DFT results

DD-RSH-CAM with spin-orbit coupling predicts that As3Ga2In (space group Cc) has a calculated E_gap of 1.0 eV.
r2SCAN+rVV10 predicts that Cs2F4OTe (space group Cmcm) has a calculated E_gap of 5.6 eV.
DFT-HSE06 predicts that Ba2Se3Zn (space group Pnma) has a calculated E_gap of 2.7 eV.
DFT-HSE06 predicts that DySnO3Cl (space group C2/m) (remark: 4f levels left out) has a calculated E_gap of 5.0 eV.
DFT-HSE06 predicts that Ag2AlGaSe4 (space group I-4) has a calculated E_gap of 1.8 eV.
DFT-HSE06 gives Ca2BeN2 (space group P21/c) a calculated E_gap of 3.1 eV.
DFT-HSE06 gives Cd2SSe (space group P3m1) a calculated E_gap of 1.7 eV.
DFT-r2SCAN predicts that MnSn2O6 (space group Pbcn) has a calculated E_gap of 1.9 eV.
DFT-HSE06 gives schafarzikite-type MgO4Sb2 a calculated E_gap of 3.5 eV.
When AgGaS2 (I-42d) is measured, the band gap is 2.7 eV. DD-r2SCANH with spin-orbit coupling gives chalcopyrite AgGaS2 (space group I-42d) a calculated E_gap of 2.6 eV.
DFT-HSE06 predicts that InAl11O17 (space group P63/mmc) has a calculated E_gap of 4.7 eV.
DFT-HSE06 gives half-Heusler BiDyNi (remark: 4f levels left out) a calculated E_gap of 0.3 eV.
DFT-r2SCAN predicts that BaCu2Ga (space group P6_3/mmc) has a calculated E_gap of 0.0 eV.
In experiments on O7Sr3Ti2 (I4/mmm), the band gap is 3.44 eV (powder, 295 K, diffuse reflectance). r2SCANh gives n = 2 Ruddlesden–Popper O7Sr3Ti2 a calculated E_gap of 3.2 eV.
HSE06+D3 gives Ag2SeSiTe2 (space group Cmc2_1) a calculated E_gap of 1.3 eV.
DFT-r2SCAN predicts that brownmillerite In2O5Sr2 (space group Ima2) has a calculated E_gap of 1.5 eV.
DFT-r2SCAN predicts that GeS4Zn2 (space group I-4) has a calculated E_gap of 2.4 eV.
r2SCAN+U gives β-Ni2O7P2 a calculated E_gap of 4.0 eV.
r2SCAN+rVV10 gives BaCeO8P2 (space group C2/m) a calculated E_gap of 1.8 eV.
DFT-HSE06 gives ScSbTe (space group Pnma) a calculated E_gap of 0.3 eV.
DFT-HSE06 predicts that CaPbTe2 (space group P4/mmm) has a calculated E_gap of 1.4 eV.
DFT-r2SCAN gives Bi3La3O11 (space group Pn-3) a calculated E_gap of 0.0 eV.
DFT-HSE06 gives Ge3La6N2 (space group I4/mmm) a calculated E_gap of 0.0 eV.
DFT-HSE06 predicts that SbAsTe3 (space group P21/m) has a calculated E_gap of 0.4 eV.
DFT-r2SCAN predicts that DyCoSn (space group Pnma) (remark: 4f levels left out) has a calculated E_gap of 0.0 eV.
DFT-HSE06 gives B2CrO6Sc (space group R-3) a calculated E_gap of 4.6 eV.
DFT-HSE06 predicts that Ba2Ti3O8 (space group P4bm) has a calculated E_gap of 5.5 eV.
G0W0 with spin-orbit coupling predicts that ZnCl2 (space group I-42d) has a calculated E_gap of 6.9 eV.
DFT-HSE06 gives CsHgLaTe3 (space group Cmcm) a calculated E_gap of 1.8 eV.
As measured, In2Ge2O7 (C2/m) has a band gap of 4.43 eV. DFT-HSE06 predicts that In2Ge2O7 (space group P21/c) has a calculated E_gap of 3.7 eV.
DD-r2SCANH with spin-orbit coupling predicts that CuAsO4 (space group C2/c) has a calculated E_gap of 3.2 eV.
DFT-r2SCAN gives δ′-Ti2N (space group I41/amd) a calculated E_gap of 0.0 eV.